{"formula": "MoSi2-type FeAl2 (001)", "case": "12.7-Å-thick slab", "xc": "GGA-PBEsol", "remark": "doubtful", "mean nearest-neighbour distance [angstrom]": 2.458, "z_max − z_min of the slab's atomic positions [angstrom]": 11.01, "minimum interatomic distance [angstrom]": 2.447}
{"formula": "B20 osmium monosilicide", "case": "V_Os×, in the silicon-rich limit, using a cell of 32 atoms", "xc": "r²SCAN", "remark": "doubtful: it includes the strain energy of another functional's geometry", "E_f [eV]": -0.02}
{"formula": "cubic Laves phase CaRh2", "case": "Pt_Rh, site fraction 1/16", "xc": "r2SCAN+rVV10", "ΔE_sub [eV]": -1.07}
{"formula": "K2Y2S3O", "sg": "Pm", "xc": "GGA-PBEsol", "ε_∞ (isotropic average)": 4.663, "directionally averaged long-wavelength refractive index": 2.159}
{"formula": "HfZrN", "sg": "Pmn21", "case": "(100) surface, 4.9 Å film", "xc": "GGA-PBE", "work function [eV]": 3.42}
{"formula": "CoCu", "sg": "P6_3/mmc", "xc": "GGA-PBE", "atomic volume [Å³ per atom]": 11.4}
{"formula": "TaNbC2", "sg": "P-6m2", "xc": "SCAN", "remark": "doubtful", "density of states within about 0.4 eV of the Fermi energy [states/eV per atom]": 0.367}
{"formula": "TiCrP", "sg": "P-62m", "case": "Nb_Cr, site fraction 1/9", "xc": "rSCAN", "density of states within about 0.4 eV of the Fermi energy [states/eV per atom]": 0.651}
{"formula": "InAlPAs", "sg": "R3m", "case": "(11-20) surface, 4.1 Å film", "xc": "GGA-PBEsol", "mean nearest-neighbour distance [angstrom]": 2.392, "z_max − z_min of the slab's atomic positions [angstrom]": 2.864, "minimum interatomic distance [angstrom]": 2.302}
{"formula": "BiGaTa2Se8", "sg": "P2", "xc": "PBE+D3(BJ)", "calculated band gap E_g [eV]": 0.00}
{"formula": "rock-salt ZnO", "sg": "Fm-3m", "case": "(001) surface, 8.5 Å film", "xc": "GGA-PBEsol", "calculated band gap E_g [eV]": 0.76, "experiment": "bulk ZnO (P63mc): band gap = 3.2 eV (bulk)"}
{"formula": "orthorhombic palladium disulfide", "case": "nanosheet, 1 layer thick", "xc": "rVV10", "valence band maximum below the vacuum level [eV]": 5.72}
{"formula": "Nb3C2I", "sg": "P-3m1", "case": "W substituting for Nb (3-fold site), 16.7% W", "xc": "GGA-PBEsol", "cell length a [angstrom]": 3.204, "c [angstrom]": 9.512, "⟨d_NN⟩ (dopant site, 3-fold coordination) [angstrom]": 2.119, "volumetric strain based on volume per atom [%]": -1.916}
{"formula": "BaPbH6", "sg": "R-3m", "xc": "GGA-PBEsol", "atomic volume [Å³ per atom]": 13.2}
{"formula": "ZrPtSe2Te2", "sg": "Pm", "case": "sheet, 2 layers", "xc": "PBE+D3(BJ)", "remark": "doubtful", "work function [eV]": 4.82}
{"formula": "Cu2InAlO4", "sg": "R-3m", "xc": "GGA-PBEsol", "remark": "doubtful", "ε_∞ (isotropic average)": 5.555, "directionally averaged long-wavelength refractive index": 2.357}
{"formula": "GeSiO4", "sg": "P21/c", "xc": "GGA-PBE", "minimum interatomic distance [angstrom]": 1.767}
{"formula": "Zr2TeSe3", "case": "nanosheet", "xc": "PW91", "remark": "doubtful: it includes the strain energy of another functional's geometry", "mixing enthalpy ΔH_mix with respect to ZrSe2 and ZrTe2 in the same 2D structure [meV/atom]": 1.461}
{"formula": "Sc3InN4", "sg": "P-43m", "xc": "SCAN", "enthalpy of mixing ΔH_mix from the F-43m end members ScN and InN [meV/atom]": -1.442}
{"formula": "HfCoGa (10-10)", "sg": "P-62m", "case": "6.0-Å-thick slab", "xc": "GGA-PBEsol", "mean nearest-neighbour distance [angstrom]": 2.481, "z_max − z_min of the slab's atomic positions [angstrom]": 4.418, "minimum interatomic distance [angstrom]": 2.379}
{"formula": "Ti2NbCN2", "sg": "P3m1", "case": "V_Ti× (next to 6 N), 24-atom supercell", "xc": "GGA-PBE", "density of states within about 0.4 eV of the Fermi energy [states/eV per atom]": 0.343}
{"formula": "Zr2N", "sg": "P4_2/mnm", "case": "Nb_Zr, dopant: Nb, 25%", "xc": "GGA-PBEsol", "cell length a [angstrom]": 5.297, "c [angstrom]": 3.225, "⟨d_NN⟩ (dopant site, 3-fold coordination) [angstrom]": 2.161, "volumetric strain based on volume per atom [%]": -4.270}
{"formula": "Ti2CSi", "sg": "Pmn2_1", "xc": "GGA-PBE", "calculated band gap E_g [eV]": 0.00}
{"formula": "CeSnO4", "sg": "I4_1/amd", "xc": "GGA-PBE", "atomic volume [Å³ per atom]": 15.5}
{"formula": "alpha-germanium(II) sulfide", "xc": "rev-vdW-DF2", "atomic volume [Å³ per atom]": 20.8, "experiment": "volume = 20.48 Å³/atom (diffraction)"}
{"formula": "ScCu3In2O6", "sg": "C2/m", "case": "(010) surface, 9.8 Å film", "xc": "PBE+U", "valence band maximum below the vacuum level [eV]": 4.49}
{"formula": "pyrite palladium diselenide", "xc": "GGA-PBEsol", "cell length a [angstrom]": 6.152, "ρ [g/cm^3]": 7.540, "mean nearest-neighbour distance [angstrom]": 2.495, "minimum interatomic distance [angstrom]": 2.458, "experiment": "PdSe2 (distorted pyrite-type orthorhombic, Pbca): density = 6.77 g/cm³"}
{"formula": "NbAlMo (11-20)", "sg": "P3m1", "case": "4.5-Å-thick slab", "xc": "revPBE", "density of states within about 0.2 eV of the Fermi energy [states/eV per atom]": 1.086}
{"formula": "LaFePtSi2 (100)", "sg": "I-4m2", "case": "4.1-Å-thick slab", "xc": "GGA-PBE", "remark": "doubtful", "density of states within about 0.2 eV of the Fermi energy [states/eV per atom]": 0.794}
{"formula": "TaNb4N5", "sg": "P-6m2", "case": "V_N× (site 2 of 3), 40-atom supercell", "xc": "r²SCAN", "density of states within about 0.4 eV of the Fermi energy [states/eV per atom]": 0.202}
{"formula": "ferroelectric orthorhombic zirconium(IV) oxide", "xc": "HSE06@PBE", "calculated band gap E_g [eV]": 5.90, "experiment": "ZrO2 (phase not stated): band gap = 5.8 eV (gate oxide)"}
{"formula": "HfZrN2", "sg": "P-3m1", "case": "Bi_Zr, site fraction 1/8", "xc": "GGA-PBEsol", "remark": "doubtful: it includes the strain energy of another functional's geometry", "ΔE_sub [eV]": 7.20}